Crystal	Symmetry	Case	Theory	Remark	Result	experiment
antiperovskite Ca3SnO	Pm-3m	-	MACE-MPA-0 (machine-learned potential)	without LO-TO splitting	highest zone-center phonon 273 cm⁻¹	-
ferroelectric orthorhombic ZrO2	-	-	GGA-PBEsol	-	density 6.079 g/cm³; mean distance to the nearest neighbour 2.065 Å; lattice constant a 5.258 Å; lattice constant b 5.050 Å; lattice constant c 5.071 Å; shortest distance from Zr to another atom 2.035 Å	a = 5.26, b = 5.068, c = 5.077 Å (diffraction, on the paper's own axes); ZrO2 (phase not stated): density = 6.1 g/cm³ (ceramic, approximate value)
Na2TaBiO6	P4/mmm	-	GGA-PBE	without LO-TO splitting	highest zone-center phonon 727 cm⁻¹	-
Cd3MgS4	Cmmm	-	PET-OMat-S (machine-learned potential)	-	volume 20.2 Å³ per atom	-
MoReS4	-	2D slab	optB88-vdW	-	work function 4.67 eV	-
TiNbO4	R-3m	in the HfNbO4 lattice	SCAN	-	magnetic moment 0.17 μB per atom	-
In2GaAlP4	R3m	on the lattice of In2GaAlAs4	GGA-PBEsol	-	hole mass (harmonic mean over directions) 0.111 m_e	-
WMo3Se3Te5	P3m1	under +2.25% shear between [1-100] and [0001]	DFT-LDA	doubtful	hole mass (harmonic mean over directions) 2.370 m_e	-
Cs2O	R-3m	ε_biax = -2% in the (0001) plane	DFT-LDA	-	volume 29.0 Å³ per atom	unstrained Cs2O (R-3m): volume = 33.10 Å³/atom (diffraction)
In3AlGa2P6	P31m	-	GFN1-xTB (tight binding)	-	lowest optical phonon at the zone centre (negative if imaginary) 54.22 cm⁻¹	-
YSc4N5	C2/m	-	GGA-PBEsol	-	formation energy -2.02 eV per atom	-
PbRuO3	Imma	-	GGA-PBE	-	magnetic moment 0.32 μB per atom	-
TiGe3O8	Immm	-	HSE	-	computed smallest direct gap 3.427 eV	-
In5Al2N7	R-3m	-	GGA-PBE	-	electron effective mass 0.11 electron masses	-
Ga2Al2AsSb3	Pm	-	MACE-MPA-0 (machine-learned potential)	-	elastic Debye temperature 261.0 K	-
Pb4IBr7	Cm	-	PET-OMAD-S (machine-learned potential)	-	bulk modulus 16 GPa	-